| Formula | Space group | Case | Method | Result | lab value |
|---|---|---|---|---|---|
| ε-Ag3Sn | Pmmn | - | r2SCAN | bulk modulus K 90 GPa | - |
| fergusonite YNbO4 | C2/c | - | r2SCAN+rVV10 | cell volume per atom 12 Å³/atom | volume = 12.36 Å³/atom (diffraction) |
| ZnSO4 | F-43m | - | r2SCAN | calculated density 2.27 g cm⁻³; decomposition energy ΔE_d (compound minus competing phases) 97 meV/atom; cohesive energy (E_coh) 4.10 eV per atom | ZnSO4 (Pnma): cohesive energy = 2389 kJ/mol (atomisation enthalpy at 298 K); ZnSO4 (orthorhombic, Pnma): density = 3.8 g/cm³ (298 K) |
| Mo6Cr2CN | Fm-3m | - | r2SCAN | bulk modulus K 248 GPa | - |
| cerium zinc silicide CeZnSi | P63/mmc | - | PBE | cell volume per atom 21 Å³/atom | - |
| rubidium lutetium chloride RbLu2Cl6 | Fm-3m | - | r2SCAN | calculated density 3.88 g cm⁻³; decomposition energy ΔE_d (compound minus competing phases) 137 meV/atom; cohesive energy (E_coh) 4.20 eV per atom; electronic density of states at the Fermi level N(E_F) 0.37 per eV per atom | - |
| CsMnBrCl3 | R3 | - | r2SCAN+U+rVV10 | bulk modulus K 15 GPa | - |
| Rb2OsNbO6 | P63mc | element: Os | PBEsol+U+V | average linear-response Hubbard U 4.34 eV; average metal–ligand intersite Hubbard V from linear response 1.15 eV; fraction of d character at the top of the valence band in PBEsol+U+V 29 % | - |
| TlVI4 | I41/a | - | r2SCAN+U+rVV10 | cell volume per atom 41 Å³/atom | - |
| calcium osmium oxide CaOs2O6 | P-31m | - | r2SCAN | calculated density 7.40 g cm⁻³; decomposition energy ΔE_d (compound minus competing phases) -19 meV/atom; cohesive energy (E_coh) 5.59 eV per atom | - |
| potassium mercury antimonide KHgSb | P63/mmc | - | HSE06 | net spin moment 0.0 Bohr magnetons per atom | - |
| AgSe2O5 | C2/c | - | PBE+D3 | ΔE_f -0.5 eV per atom | - |
| rhombohedral V2(SO4)3 | - | - | r2SCAN | computed E_gap 0.7 eV | - |
| hafnium rhodium germanide HfRhGe | P-62m | - | r2SCAN | computed E_gap 0.0 eV | - |
| N2IO6Br | P1 | - | HSE06 | computed min. direct gap 2.98 eV | - |
| rubidium thallium selenide RbTlSe2 | I4/mcm | - | r2SCAN | optical dielectric constant calculated with r2SCAN 6.37 | - |
| AlBP2O8 | C2 | - | r2SCAN | cell volume per atom 12 Å³/atom | - |
| PaGeO4 | I41/amd | - | r2SCAN | cell volume per atom 14 Å³/atom | - |
| Y-Pt-Al compound YPt2Al3 | P6/mmm | - | PBE | ΔE_f -1.0 eV per atom | - |
| lithium chromium nitride Li2CrN2 | P21/c | - | r2SCAN | calculated density 3.04 g cm⁻³; cohesive energy (E_coh) 3.95 eV per atom | - |
| Ca-Ni-Ga compound Ca3Ni4Ga4 | I-43m | - | r2SCAN+rVV10 | calculated density 5.41 g cm⁻³; decomposition energy ΔE_d (compound minus competing phases) -34 meV/atom; cohesive energy (E_coh) 3.99 eV per atom; electronic density of states at the Fermi level N(E_F) 0.40 per eV per atom | - |
| manganese selenide Mn3Se4 | C2/m | transition: Curie | r2SCAN linear response | θ_CW (linear response) 686 K; magnon bandwidth from linear-response theory 141 meV; magnon stiffness (linear response) 350 meV Å² | - |
| yttrium indium telluride YInTe2 | R-3m | - | HSE06 | cell volume per atom 34 Å³/atom | - |
| potassium chromium vanadium oxide KCrVO6 | P-1 | - | PBEsol | net spin moment 0.0 Bohr magnetons per atom | - |